DFT results

formula & symmetry & case & lab value & functional & remark & result \\
\hline
BiScY2S6 & C2/m, #12 & lattice fixed to that of Y2LuScS6 & - & DFT-HSE06 & - & theoretical minimum direct band gap 1.169 eV \\
Pt2Ag6Mn & Immm, #71 & AFM, alternating (110) planes & - & DFT-r2SCAN & - & average DOS within approximately ±0.4 eV of the Fermi level 0.276 states/eV per atom; maximum spin magnetic moment on a single atom 4.238 μB \\
YAsTe & Pnma, #62 & shear strain of +4.5% between the [001] and [100] directions & - & DFT-r2SCAN & doubtful: the cells may differ in a second way, such as a distortion that only some of them made, so their differences needn't come from the stated change & average nearest-neighbour interatomic distance 2.909 angstrom; shortest Y–neighbor distance in the first coordination shell 3.054 angstrom; largest Y–ligand distance in the first coordination shell 3.373 angstrom \\
TaAs & I41md & -2% uniaxial strain along [100] & - & r²SCAN+D3(BJ)-ATM & - & V/N 17.1 Å^3/atom \\
Cu2Rh4Sc2B & I4/mmm, #139 & - & - & PBEsol+DMFT & - & theoretical VBM–CBM gap 0.00 eV \\
Ir2NpSi2 & P4/nmm, #129 & +2.25% axial strain along [001] at fixed cross-section & - & MS-PBEl & not the ground state & net spin moment 0.73 μ_B/atom \\
La2Bi4O8BrCl & I4/mmm & - & - & DFT-HSE06 & - & theoretical minimum direct band gap 2.792 eV \\
Ga2PtLa & Cmmm, #65 & - & - & HSEsol & - & average DOS within approximately ±0.2 eV of the Fermi level 0.352 states/eV per atom \\
Al4Cu2NiRh & Amm2, #38 & - & - & DFT-r2SCAN & - & V/N 12.7 Å^3/atom \\
Al3Ru2 & I4/mmm, #139 & -1.5% uniaxial deformation along [100] & - & r²SCAN-L & - & E_strain 2.825 meV per atom; axial stress under uniaxial loading (tensile positive) -4.207 GPa \\
C22H18O2 & P-1, #2 & - & - & DD-PBE0 & - & theoretical minimum direct band gap 4.450 eV \\
SeO3 & Cmcm, #63 & 2 GPa & SeO3 (P-421c) at ambient pressure: volume = 15.32 Å³/atom (diffraction) & rev-vdW-DF2 & - & V/N 16.8 Å^3/atom \\
PbSiAs2 & I-42d, #122 & - & - & DFT-PBEsol & - & formation energy from the elements 0.06 eV atom⁻¹ \\
Cd6Mg2S5Se3 & P3m1, #156 & - & - & r²SCANh & - & theoretical minimum direct band gap 1.955 eV \\
AlFeLa2Se6 & Fm-3m, #225 & - & - & DFT-r2SCAN & doubtful & degree of spin polarisation around EF -36.80 % \\
C3H9Br2IS & C2/c, #15 & 2 GPa & - & DFT-r2SCAN & without LO-TO splitting & highest-frequency Γ mode without LO–TO splitting 3217 1/cm \\
ThBi & Pm-3m & - & - & SOGGA11 & - & theoretical VBM–CBM gap 0.00 eV \\
Hg2Mg2Sr & I4/mmm, #139 & +2.4% equibiaxial strain in (100) & - & DFT-PBEsol & - & V/N 25.6 Å^3/atom \\
V6PdPt & Pm-3 & - & - & DFT-PBEsol & - & V/N 13.4 Å^3/atom \\
PdFe4Mn5 & P4/mmm, #123 & - & - & PET-OMat-S (machine-learned potential) & - & formation energy from the elements 0.07 eV atom⁻¹ \\
Cu4I3Cl & P-43m & -1.5% biaxial strain in the (001) plane & - & DFT-r2SCAN & doubtful & shortest Cl–neighbor distance in the first coordination shell 2.386 angstrom; largest Cl–ligand distance in the first coordination shell 2.386 angstrom \\
Pt4Hf3 & I4/mmm, #139 & - & - & MGGAC & - & average DOS within approximately ±0.2 eV of the Fermi level 0.581 states/eV per atom \\
V2Mo2O7 & C2/m & - & - & PET-OMat-S (machine-learned potential) & doubtful: it relaxed to a cell whose proportions differ from the given one's by over 8% & bulk elastic modulus 118 GPa \\
Ce2FeGe4 & Amm2 & +1% uniaxial strain along [100] & - & DFT-r2SCAN & - & average DOS within approximately ±0.2 eV of the Fermi level 1.058 states/eV per atom; degree of spin polarisation around EF 22.06 %; maximum spin magnetic moment on a single atom 1.821 μB \\